Relaxed structures from a DFT study of interstitial As in C (Fd-3m)

They can include metastable forms and reference structures, such as a clean host or a free molecule. Learned potentials proposed many of the starting structures, and made any amorphous part.

A periodic cell (AsC128, charge -1), relaxed in r2SCAN with forces of up to 0.42 eV/Å left:
129
Lattice="7.1195 -7.1195 0 7.1195 0 7.1195 0 -7.1195 7.1195" pbc="T T T"
C 0.501 -0.417 0.344
C 4.849 -3.951 1.329
C 3.154 -2.284 1.337
C 1.366 -0.834 1.369
C 6.409 -5.513 1.524
C 5.751 -6.65 2.235
C 3.989 -4.887 2.228
C 2.228 -3.145 2.234
C 7.563 -8.588 2.282
C 6.687 -7.566 3.094
C 4.868 -5.787 3.134
C 8.428 -5.761 3.132
C 3.111 -4.011 3.116
C 1.33 -2.273 3.148
C 4.884 -2.206 3.116
C 3.126 -0.457 3.123
C 6.647 -3.928 3.174
C 7.562 -10.23 3.999
C 9.343 -8.452 3.997
C 5.779 -8.445 3.994
C 3.995 -6.665 4.007
C 7.558 -6.671 3.998
C 2.221 -4.886 3.995
C 5.769 -4.883 4.017
C 3.998 -3.108 4.003
C 1.325 -3.944 4.847
C 6.67 -9.33 4.886
C 4.885 -7.562 4.892
C 8.453 -7.558 4.885
C 3.125 -5.783 4.878
C 6.665 -5.788 4.891
C 10.238 -5.791 4.893
C 4.889 -4.008 4.894
C 8.453 -4.022 4.887
C 6.673 -2.269 4.86
C 3.114 -2.202 4.886
C 4.906 -0.439 4.908
C 7.581 -11.913 5.703
C 5.773 -10.209 5.779
C 9.352 -10.19 5.765
C 11.123 -8.452 5.786
C 3.987 -8.447 5.787
C 7.559 -8.439 5.777
C 5.774 -6.673 5.78
C 9.343 -6.676 5.78
C 2.218 -6.645 5.771
C 4.012 -4.881 5.776
C 7.558 -4.909 5.779
C 5.775 -3.135 5.779
C 1.519 -5.488 6.424
C 8.47 -2.314 6.647
C 6.6 -0.688 6.607
C 6.664 -11.072 6.666
C 4.883 -9.332 6.675
C 8.457 -9.316 6.667
C 3.089 -7.571 6.695
C 6.667 -7.558 6.671
C 10.237 -7.558 6.673
C 4.886 -5.788 6.67
C 8.452 -5.792 6.671
C 12.025 -5.784 6.693
C 6.667 -4.03 6.67
C 10.241 -4.025 6.672
C 3.177 -3.923 6.652
C 4.867 -2.258 6.679
C 9.456 -11.87 7.497
C 5.699 -11.922 7.586
C 3.999 -10.237 7.568
C 7.559 -10.189 7.564
C 11.134 -10.218 7.559
C 2.284 -8.606 7.579
C 12.838 -8.541 7.552
C 5.772 -8.441 7.565
C 9.345 -8.439 7.564
C 3.993 -6.674 7.565
C 7.558 -6.675 7.564
C 11.126 -6.674 7.566
C 5.774 -4.908 7.563
C 9.343 -4.909 7.564
C 7.556 -3.162 7.56
As 7.85 -13.141 7.862
C 12.018 -7.567 8.441
C 3.13 -5.76 8.431
C 8.464 -11.037 8.465
C 6.664 -9.318 8.46
C 10.241 -9.325 8.455
C 4.883 -7.56 8.457
C 8.452 -7.558 8.457
C 6.667 -5.791 8.456
C 10.233 -5.788 8.457
C 4.885 -4.018 8.457
C 8.453 -4.03 8.457
C 6.644 -2.299 8.471
C 9.24 -13.768 9.246
C 11.121 -12.021 9.345
C 3.996 -8.457 9.348
C 11.126 -8.445 9.345
C 5.775 -6.676 9.348
C 9.34 -6.674 9.348
C 7.558 -4.908 9.348
C 12.886 -10.271 9.35
C 5.762 -10.196 9.356
C 9.349 -10.196 9.356
C 7.559 -8.44 9.35
C 7.494 -11.883 9.456
C 10.23 -11.122 10.235
C 8.45 -9.327 10.245
C 12.011 -9.349 10.232
C 6.669 -7.559 10.241
C 10.231 -7.561 10.24
C 4.89 -5.79 10.241
C 8.451 -5.788 10.238
C 6.668 -4.021 10.242
C 11.123 -13.808 11.127
C 9.339 -12.022 11.127
C 12.901 -12.026 11.136
C 7.553 -10.226 11.133
C 11.118 -10.235 11.125
C 5.782 -8.457 11.126
C 9.335 -8.446 11.136
C 7.559 -6.675 11.133
C 12.013 -11.125 12.018
C 10.227 -9.35 12.016
C 8.431 -7.569 12.027
C 6.691 -5.782 12.029
C 7.536 -8.556 12.84
C 12.937 -13.818 12.943
C 11.131 -12.028 12.906
C 9.346 -10.278 12.89

A periodic cell (AsC128, charge +1, net moment 2 μB), relaxed in r2SCAN with forces of up to 0.31 eV/Å left:
129
Lattice="7.1195 -7.1195 0 7.1195 0 7.1195 0 -7.1195 7.1195" pbc="T T T"
C 3.141 -2.233 1.285
C 1.328 -0.421 1.287
C 6.692 -5.774 1.351
C 4.907 -3.989 1.351
C 5.802 -6.66 2.244
C 4.019 -4.877 2.244
C 7.591 -8.43 2.25
C 2.249 -3.087 2.251
C 6.693 -7.552 3.131
C 4.913 -5.767 3.128
C 8.492 -5.787 3.114
C 3.128 -3.987 3.131
C 6.69 -3.99 3.125
C 4.893 -2.189 3.115
C 1.311 -2.25 3.165
C 10.015 -7.795 3.732
C 7.552 -10.245 4.024
C 5.797 -8.442 4.017
C 4.021 -6.658 4.012
C 7.584 -6.683 4.023
C 2.236 -4.881 4.018
C 5.801 -4.878 4.013
C 3.995 -3.095 4.023
C 9.158 -8.637 4.258
C 6.67 -9.34 4.918
C 4.913 -7.548 4.898
C 3.132 -5.767 4.897
C 6.697 -5.769 4.899
C 1.34 -4.01 4.919
C 4.911 -3.983 4.899
C 8.45 -3.972 4.901
C 6.708 -2.23 4.902
C 8.376 -7.587 5.01
C 3.094 -2.304 5.01
C 10.112 -5.614 5.073
C 5.067 -0.569 5.075
C 7.569 -12.008 5.796
C 5.79 -10.228 5.795
C 4.022 -8.44 5.78
C 2.239 -6.657 5.78
C 5.806 -6.658 5.782
C 4.02 -4.873 5.782
C 7.575 -4.877 5.798
C 5.802 -3.105 5.799
C 9.347 -10.273 5.854
C 7.525 -8.451 5.853
C 11.144 -8.491 5.867
C 9.307 -6.655 5.866
C 6.683 -11.116 6.691
C 4.911 -9.333 6.671
C 8.455 -9.345 6.719
C 6.682 -7.553 6.692
C 10.248 -7.552 6.718
C 3.134 -7.545 6.655
C 1.348 -5.769 6.671
C 4.923 -5.757 6.651
C 8.449 -5.764 6.724
C 12.028 -5.772 6.714
C 3.128 -3.998 6.692
C 6.695 -3.986 6.684
C 10.249 -3.965 6.713
C 4.918 -2.233 6.723
C 8.471 -2.21 6.671
C 6.716 -0.433 6.713
C 9.359 -11.974 7.539
C 2.236 -8.443 7.537
C 5.824 -8.438 7.537
C 4.038 -6.639 7.512
C 7.571 -13.781 7.564
C 5.798 -12 7.589
C 4.017 -10.227 7.563
C 7.569 -10.228 7.592
C 11.141 -10.222 7.583
C 9.352 -8.446 7.595
C 12.929 -8.443 7.598
C 7.576 -6.657 7.583
C 11.138 -6.66 7.598
C 5.807 -4.872 7.559
C 9.356 -4.87 7.597
C 7.585 -3.094 7.577
C 4.975 -7.547 8.362
C 6.715 -5.762 8.445
C 3.132 -5.705 8.363
C 4.919 -3.965 8.444
C 8.47 -11.111 8.465
C 6.688 -9.329 8.466
C 10.252 -9.331 8.475
C 12.034 -7.551 8.479
C 8.469 -7.548 8.475
C 10.249 -5.766 8.48
C 8.476 -3.976 8.477
C 6.705 -2.205 8.477
C 4.1 -8.459 9.147
C 9.339 -13.699 9.153
C 11.143 -11.955 9.297
C 5.842 -6.653 9.296
C 7.582 -12.005 9.357
C 5.793 -10.216 9.358
C 9.356 -10.218 9.356
C 12.925 -10.21 9.356
C 7.579 -8.442 9.357
C 11.139 -8.439 9.362
C 9.359 -6.659 9.362
C 7.588 -4.873 9.356
C 3.183 -7.499 9.63
C 5.022 -5.656 10.09
C 10.252 -11.099 10.242
C 8.469 -9.33 10.246
C 12.032 -9.327 10.246
C 6.7 -7.547 10.243
C 10.251 -7.549 10.247
C 8.473 -5.768 10.246
C 6.698 -3.983 10.251
C 9.328 -11.965 11.144
C 12.943 -11.974 11.119
C 7.577 -10.221 11.136
C 11.137 -10.215 11.132
C 5.833 -8.469 11.147
C 9.359 -8.439 11.131
C 7.583 -6.661 11.132
As 11.183 -13.736 11.235
C 12.019 -11.104 12.025
C 10.249 -9.327 12.019
C 8.473 -7.551 12.019
C 6.695 -5.781 12.026
C 9.357 -10.213 12.911
C 7.586 -8.442 12.912
C 12.969 -13.798 12.979
C 11.12 -11.948 12.978

A periodic cell (AsC128, charge -2, net moment 1 μB), relaxed in r2SCAN with forces of up to 0.41 eV/Å left:
129
Lattice="7.1195 -7.1195 0 7.1195 0 7.1195 0 -7.1195 7.1195" pbc="T T T"
C 0.395 -0.326 0.384
C 4.837 -3.949 1.347
C 3.138 -2.257 1.34
C 1.335 -0.724 1.341
C 6.393 -5.504 1.623
C 3.983 -4.889 2.236
C 2.225 -3.133 2.231
C 7.574 -8.553 2.277
C 5.748 -6.663 2.258
C 6.684 -7.574 3.107
C 4.86 -5.795 3.148
C 8.385 -5.743 3.107
C 3.113 -4.008 3.115
C 1.338 -2.257 3.14
C 4.889 -2.209 3.118
C 6.618 -3.916 3.208
C 3.182 -0.502 3.181
C 7.57 -10.228 3.994
C 5.782 -8.459 4
C 9.367 -8.449 3.998
C 4.001 -6.676 4.004
C 7.56 -6.679 3.995
C 2.232 -4.888 3.987
C 5.757 -4.882 4.036
C 4.002 -3.108 4.006
C 1.344 -3.947 4.839
C 6.674 -9.343 4.89
C 4.891 -7.572 4.894
C 8.46 -7.563 4.883
C 3.146 -5.793 4.863
C 6.666 -5.793 4.896
C 10.238 -5.801 4.889
C 4.896 -4.008 4.897
C 8.453 -4.026 4.89
C 6.679 -2.262 4.873
C 3.115 -2.208 4.892
C 4.915 -0.434 4.918
C 7.623 -11.926 5.699
C 5.776 -10.226 5.782
C 9.366 -10.194 5.759
C 3.995 -8.46 5.788
C 11.128 -8.455 5.789
C 7.565 -8.448 5.777
C 2.255 -6.662 5.752
C 5.78 -6.681 5.784
C 9.345 -6.681 5.78
C 4.036 -4.881 5.759
C 7.56 -4.912 5.783
C 5.779 -3.135 5.784
C 1.629 -5.501 6.394
C 3.21 -3.917 6.622
C 6.59 -0.683 6.597
C 6.679 -11.1 6.682
C 4.887 -9.343 6.678
C 8.46 -9.33 6.668
C 3.104 -7.576 6.687
C 6.671 -7.569 6.674
C 10.239 -7.564 6.676
C 4.894 -5.794 6.669
C 8.455 -5.797 6.674
C 12.031 -5.789 6.71
C 6.671 -4.029 6.675
C 10.24 -4.024 6.677
C 4.871 -2.261 6.682
C 8.468 -2.293 6.659
C 9.538 -11.875 7.414
C 12.841 -8.544 7.546
C 5.695 -11.927 7.625
C 3.989 -10.23 7.576
C 7.556 -10.205 7.566
C 11.143 -10.222 7.555
C 2.272 -8.557 7.581
C 9.346 -8.451 7.564
C 5.773 -8.448 7.57
C 3.992 -6.682 7.566
C 7.561 -6.682 7.566
C 11.127 -6.68 7.571
C 5.779 -4.912 7.565
C 9.343 -4.911 7.567
C 7.56 -3.156 7.565
As 7.78 -13.005 7.778
C 12.02 -7.574 8.445
C 3.11 -5.747 8.389
C 8.424 -11.077 8.45
C 6.663 -9.328 8.462
C 10.237 -9.345 8.452
C 4.881 -7.565 8.462
C 8.454 -7.568 8.458
C 6.671 -5.797 8.459
C 10.233 -5.792 8.46
C 4.886 -4.025 8.457
C 8.455 -4.027 8.459
C 6.654 -2.292 8.471
C 9.029 -13.582 9.034
C 11.107 -12.035 9.34
C 9.338 -10.228 9.347
C 11.125 -8.46 9.344
C 5.776 -6.681 9.35
C 9.342 -6.681 9.347
C 7.562 -4.911 9.348
C 12.891 -10.273 9.351
C 5.754 -10.195 9.371
C 3.996 -8.451 9.371
C 7.559 -8.45 9.351
C 7.42 -11.867 9.527
C 10.224 -11.137 10.228
C 12.012 -9.359 10.234
C 8.449 -9.343 10.242
C 6.673 -7.564 10.243
C 10.233 -7.572 10.237
C 4.887 -5.8 10.242
C 8.457 -5.792 10.236
C 6.673 -4.023 10.243
C 11.126 -13.828 11.13
C 9.335 -12.034 11.112
C 12.907 -12.032 11.137
C 7.549 -10.223 11.147
C 11.118 -10.249 11.124
C 5.785 -8.456 11.133
C 9.338 -8.459 11.132
C 7.567 -6.68 11.132
C 12.017 -11.134 12.02
C 10.231 -9.359 12.016
C 8.442 -7.574 12.024
C 6.707 -5.788 12.034
C 7.54 -8.546 12.847
C 12.94 -13.822 12.946
C 11.132 -12.033 12.911
C 9.345 -10.274 12.897

A periodic cell (AsC128, net moment 1 μB), relaxed in r2SCAN with forces of up to 0.31 eV/Å left:
129
Lattice="7.1195 -7.1195 0 7.1195 0 7.1195 0 -7.1195 7.1195" pbc="T T T"
C 0.484 -0.413 0.349
C 4.842 -3.948 1.33
C 3.155 -2.282 1.331
C 1.391 -0.794 1.351
C 6.386 -5.507 1.531
C 5.741 -6.653 2.241
C 3.984 -4.887 2.229
C 2.227 -3.143 2.231
C 7.568 -8.568 2.276
C 6.686 -7.563 3.093
C 4.862 -5.786 3.137
C 8.43 -5.772 3.127
C 3.109 -4.01 3.117
C 1.331 -2.27 3.143
C 4.884 -2.205 3.118
C 3.116 -0.452 3.11
C 6.647 -3.93 3.173
C 7.561 -10.232 4.001
C 9.338 -8.454 3.998
C 5.78 -8.447 3.993
C 3.993 -6.667 4.009
C 7.556 -6.674 3.998
C 2.221 -4.889 3.998
C 5.768 -4.884 4.017
C 3.997 -3.109 4.003
C 6.671 -9.332 4.885
C 4.888 -7.562 4.89
C 8.451 -7.559 4.886
C 3.127 -5.785 4.881
C 6.666 -5.787 4.891
C 10.235 -5.79 4.891
C 1.331 -3.952 4.854
C 4.889 -4.007 4.894
C 8.452 -4.021 4.885
C 6.67 -2.268 4.862
C 3.115 -2.204 4.885
C 4.899 -0.441 4.903
C 7.581 -11.924 5.716
C 5.773 -10.211 5.777
C 9.352 -10.193 5.769
C 11.12 -8.453 5.785
C 3.994 -8.45 5.783
C 7.558 -8.441 5.776
C 2.228 -6.654 5.773
C 5.777 -6.674 5.779
C 9.341 -6.676 5.779
C 4.014 -4.883 5.778
C 7.558 -4.907 5.779
C 5.774 -3.135 5.78
C 1.541 -5.504 6.451
C 8.471 -2.309 6.648
C 6.585 -0.691 6.607
C 6.662 -11.074 6.669
C 4.885 -9.334 6.672
C 8.456 -9.316 6.667
C 3.104 -7.575 6.689
C 6.669 -7.558 6.671
C 10.234 -7.558 6.672
C 4.892 -5.788 6.67
C 8.452 -5.792 6.67
C 12.016 -5.782 6.691
C 6.667 -4.028 6.67
C 10.238 -4.024 6.67
C 3.18 -3.925 6.657
C 4.863 -2.259 6.678
C 9.463 -11.874 7.507
C 5.687 -11.916 7.582
C 3.998 -10.236 7.565
C 7.558 -10.189 7.563
C 11.134 -10.218 7.562
C 2.297 -8.598 7.567
C 12.831 -8.545 7.556
C 5.775 -8.442 7.562
C 9.344 -8.439 7.564
C 4.002 -6.676 7.561
C 7.559 -6.674 7.563
C 11.12 -6.674 7.566
C 5.777 -4.906 7.564
C 9.341 -4.908 7.563
C 7.557 -3.159 7.561
As 7.793 -13.132 7.844
C 12.011 -7.569 8.442
C 3.134 -5.766 8.432
C 8.466 -11.033 8.463
C 6.665 -9.317 8.459
C 10.24 -9.325 8.455
C 4.889 -7.561 8.455
C 8.452 -7.557 8.457
C 6.669 -5.791 8.456
C 10.229 -5.788 8.457
C 4.888 -4.016 8.456
C 8.452 -4.028 8.457
C 6.647 -2.294 8.469
C 9.307 -13.805 9.299
C 11.122 -12.018 9.345
C 4 -8.459 9.34
C 11.123 -8.446 9.346
C 5.778 -6.676 9.348
C 9.339 -6.673 9.349
C 7.558 -4.907 9.349
C 12.889 -10.268 9.352
C 5.761 -10.195 9.354
C 9.35 -10.196 9.357
C 7.559 -8.44 9.35
C 7.498 -11.883 9.457
C 10.231 -11.122 10.233
C 8.45 -9.327 10.245
C 12.011 -9.349 10.231
C 6.67 -7.559 10.241
C 10.229 -7.561 10.24
C 4.892 -5.788 10.24
C 8.451 -5.788 10.239
C 6.67 -4.021 10.243
C 11.121 -13.802 11.124
C 9.34 -12.021 11.121
C 12.902 -12.025 11.137
C 7.554 -10.225 11.133
C 11.12 -10.235 11.124
C 5.78 -8.455 11.126
C 9.336 -8.447 11.136
C 7.561 -6.676 11.134
C 12.013 -11.125 12.017
C 10.229 -9.35 12.015
C 8.432 -7.569 12.027
C 6.691 -5.786 12.032
C 7.537 -8.556 12.839
C 12.928 -13.817 12.938
C 11.127 -12.026 12.903
C 9.347 -10.276 12.888

A periodic cell (AsC128, charge +2, net moment 1 μB), relaxed in r2SCAN with forces of up to 0.32 eV/Å left:
129
Lattice="7.1195 -7.1195 0 7.1195 0 7.1195 0 -7.1195 7.1195" pbc="T T T"
C 3.136 -2.218 1.287
C 1.314 -0.433 1.281
C 6.686 -5.772 1.351
C 4.907 -3.985 1.352
C 7.575 -8.43 2.248
C 5.796 -6.656 2.244
C 4.018 -4.872 2.244
C 2.249 -3.076 2.258
C 6.683 -7.549 3.131
C 4.909 -5.764 3.129
C 8.476 -5.787 3.12
C 3.128 -3.982 3.133
C 6.69 -3.99 3.127
C 4.909 -2.192 3.119
C 1.297 -2.236 3.167
C 3.013 -0.824 3.699
C 7.547 -10.242 4.028
C 5.792 -8.441 4.018
C 4.018 -6.656 4.013
C 7.571 -6.674 4.025
C 2.236 -4.877 4.019
C 5.798 -4.875 4.014
C 4 -3.096 4.024
C 9.131 -8.589 4.258
C 6.667 -9.337 4.918
C 4.91 -7.546 4.897
C 3.131 -5.764 4.898
C 6.691 -5.763 4.901
C 1.338 -4.007 4.918
C 4.913 -3.982 4.902
C 8.45 -3.973 4.901
C 6.714 -2.232 4.905
C 8.374 -7.56 5.013
C 3.106 -2.298 5.015
C 10.097 -5.637 5.056
C 5.077 -0.577 5.087
C 7.569 -12.006 5.797
C 5.788 -10.228 5.795
C 4.021 -8.439 5.779
C 7.527 -8.446 5.849
C 2.238 -6.655 5.78
C 5.803 -6.656 5.781
C 4.019 -4.871 5.782
C 7.574 -4.875 5.799
C 5.804 -3.104 5.801
C 9.337 -10.268 5.852
C 11.147 -8.492 5.877
C 9.302 -6.654 5.869
C 6.681 -11.115 6.69
C 4.913 -9.33 6.669
C 8.453 -9.342 6.718
C 10.246 -7.552 6.723
C 3.134 -7.543 6.654
C 6.686 -7.548 6.688
C 1.346 -5.77 6.672
C 4.923 -5.753 6.651
C 8.448 -5.758 6.726
C 12.028 -5.773 6.715
C 3.13 -3.999 6.694
C 6.696 -3.984 6.685
C 10.247 -3.966 6.71
C 4.919 -2.236 6.729
C 8.471 -2.212 6.67
C 6.717 -0.437 6.716
C 9.353 -11.98 7.545
C 2.233 -8.441 7.531
C 5.832 -8.438 7.532
C 4.041 -6.638 7.511
C 7.568 -13.778 7.564
C 5.795 -11.997 7.588
C 4.021 -10.22 7.565
C 7.569 -10.228 7.59
C 11.139 -10.223 7.586
C 9.351 -8.446 7.597
C 12.926 -8.443 7.601
C 7.58 -6.654 7.582
C 11.136 -6.659 7.6
C 5.808 -4.87 7.559
C 9.358 -4.865 7.599
C 7.585 -3.092 7.579
C 4.994 -7.532 8.35
C 6.722 -5.755 8.442
C 3.137 -5.715 8.374
C 4.918 -3.966 8.444
C 8.467 -11.113 8.466
C 6.692 -9.328 8.464
C 10.25 -9.331 8.476
C 12.031 -7.551 8.481
C 8.471 -7.546 8.476
C 10.248 -5.762 8.481
C 8.477 -3.969 8.479
C 6.698 -2.207 8.476
C 4.138 -8.428 9.143
C 9.316 -13.713 9.177
C 11.138 -11.958 9.296
C 5.854 -6.65 9.289
C 7.576 -12.004 9.356
C 5.799 -10.216 9.356
C 9.354 -10.22 9.355
C 12.921 -10.212 9.357
C 7.583 -8.441 9.355
C 11.137 -8.439 9.363
C 9.359 -6.656 9.363
C 7.591 -4.868 9.357
C 3.133 -7.544 9.619
C 5.019 -5.664 10.072
C 10.249 -11.102 10.241
C 8.471 -9.33 10.246
C 12.028 -9.328 10.246
C 6.707 -7.546 10.242
C 10.25 -7.547 10.247
C 8.474 -5.764 10.247
C 6.695 -3.984 10.248
C 9.322 -11.969 11.138
C 12.94 -11.98 11.12
C 7.58 -10.221 11.135
C 11.135 -10.217 11.131
C 5.844 -8.472 11.148
C 9.359 -8.439 11.132
C 7.586 -6.659 11.133
As 11.208 -13.741 11.243
C 12.016 -11.108 12.023
C 10.249 -9.328 12.018
C 8.474 -7.55 12.019
C 6.697 -5.782 12.027
C 9.358 -10.214 12.91
C 7.589 -8.443 12.913
C 12.974 -13.798 12.984
C 11.119 -11.958 12.971
